Calculated properties

When tetragonal ZnMgBa₂Ge₂ (P-4m2) is calculated with SevenNet-l3i5 (machine-learned potential), the average volume per atom is 29 Å^3/atom. We ran PBEsol on orthorhombic GeSi₅C₂ (Pmm2) (under uniaxial strain of +3.6% in the [100] direction) (remark: doubtful: it relaxed to a cell whose proportions differ from the given one's by over 8%) and found that its average volume per atom is 15 Å^3/atom. We ran PBEsol+D3(BJ) on zincblende GaN (ε_biax = -3% in the (110) plane) and found that its average volume per atom is 11 Å^3/atom. Experimentally, unstrained GaN (P63mc) has a volume of 11.52 Å³/atom (diffraction). When tetragonal Ti₂As (P4/nmm) is calculated with MACE-MPA-0 (machine-learned potential), the average volume per atom is 15 Å^3/atom.